First-principles data

1. Ga₂Sb₂SeSTe₄ (space group Imm2): PET-OMat-S (machine-learned potential) volume 27.6 Å³ per atom
2. B1 AgCl: GFN1-xTB (tight binding) volume 21.7 Å³ per atom [observed: volume 21.33 Å³/atom (diffraction)]
3. ordered In₀.₅Ga₀.₅S (space group P-6m2), at 2 GPa: DFT (LDA) volume 21.7 Å³ per atom
4. L12 TaCo₃ (space group Pm-3m), +0.75% (110) biaxial strain: CHGNet 0.3.0 (machine-learned potential) volume 12.2 Å³ per atom [observed: unstrained TaCo3 (Pm-3m): volume 12.36 Å³/atom (diffraction)]
5. ZnSiPAs (space group R3m), -3% (0001) biaxial strain: SevenNet-l3i5 (machine-learned potential) volume 20.1 Å³ per atom
6. Ge₂Si (space group Pmn2₁): DFT (LDA) volume 21.3 Å³ per atom
7. rutile VO₂ (space group P4₂/mnm), uniaxial strain ε = +1% along [001]: PET-OMat-S (machine-learned potential) (remark: doubtful: it relaxed to a cell whose proportions differ from the given one's by over 8%) volume 10.3 Å³ per atom [observed: unstrained VO2 (P42/mnm): volume 9.77 Å³/atom (diffraction)]
8. niobium phosphide (NbP) (space group I4₁md), at 2 GPa: DFT (PBE) volume 16.0 Å³ per atom
9. NbPI (space group P-6m2), +0.5% biaxial strain in the (0001) plane: PBE+D3(BJ) volume 21.6 Å³ per atom
10. HgZnSe2 (space group R3m), +1.6% biaxial strain in the (11-20) plane: DFT (PBE) volume 27.5 Å³ per atom
11. TaW2Mo3 (space group Pm), -1.5% uniaxial strain along [100]: EAM (force field) volume 16.0 Å³ per atom
12. InGaScAlSe₆ (space group Cm): SevenNet-0 (machine-learned potential) volume 24.0 Å³ per atom
13. Te₂MoO₉ (space group Cmmm), at 9 GPa: MACE-MPA-0 (machine-learned potential) volume 14.3 Å³ per atom
14. scandium indium aluminum nitride (ScInAlN₃) (space group P3m1), 17% unlike-species pairs, P3m1 ordering: PET-OMAD-S (machine-learned potential) volume 10.7 Å³ per atom
15. CoNiSb6 (space group C2/m), +1% biaxial strain in the (001) plane: DFT (PBEsol) volume 24.0 Å³ per atom
16. GaAlAsP (space group Pm): PET-MAD-S 1.6 (machine-learned potential) volume 21.6 Å³ per atom
17. SnSi5Ge6 (space group C2), +1% uniaxial strain along [010]: DFT (PBEsol) volume 22.5 Å³ per atom
18. copper indium telluride (CuIn₂Te₄) (space group I-4): DFT (PBEsol) volume 30.7 Å³ per atom
19. vacancy-ordered double perovskite K₂SnBr₆ (space group Fm-3m): DFT (r2SCAN) volume 33.4 Å³ per atom
20. TiSiC2 (space group P3m1), -0.8% uniaxial strain along [1-100]: MACE-MPA-0 (machine-learned potential) volume 11.9 Å³ per atom
21. WMoS₃Se (space group P3m1): PBE+D3(BJ) volume 17.9 Å³ per atom
22. zirconium niobium tungsten carbide (ZrNbWC₃) (space group P3m1): MACE-MPA-0 (machine-learned potential) volume 11.5 Å³ per atom
23. magnesium zinc sulfide (Mg₆ZnS₇) (space group R-3m): PET-OMat-S+D3(BJ) (machine-learned potential) volume 16.9 Å³ per atom
24. hexagonal La₂O₃: DFT (PBE) volume 16.6 Å³ per atom [observed: La2O3 (Ia-3): volume 18.62 Å³/atom (diffraction)]
25. In4Ga2P3As3 (space group Cm): DFT (LDA) volume 24.4 Å³ per atom
26. magnesium zinc oxide (MgZn₂O₃) (space group I-4m2): SevenNet-l3i5 (machine-learned potential) volume 12.3 Å³ per atom
27. BiVTe4 (space group Cmmm), at 0.5 GPa: DFT (PBE) volume 33.7 Å³ per atom
28. ordered Hf₀.₂₅Zr₀.₇₅O₂ (space group C2/m), uniaxial strain ε = -4.5% along [010]: CHGNet 0.3.0 (machine-learned potential) volume 13.0 Å³ per atom
29. LiCaHSiO₄ (space group P2₁): DFT (PBEsol) volume 10.7 Å³ per atom
30. hafnium titanium niobium nitride (HfTiNbN₃) (space group P3m1), -2.4% (0001) biaxial strain: DFT (PBEsol) volume 10.2 Å³ per atom
31. BAs (space group P6₃/mmc): DFT (PBE) volume 12.6 Å³ per atom [observed: BAs (F-43m): volume 13.63 Å³/atom (diffraction)]
32. CsGeI2Br (space group Pmmm): DFT (PBEsol) volume 37.5 Å³ per atom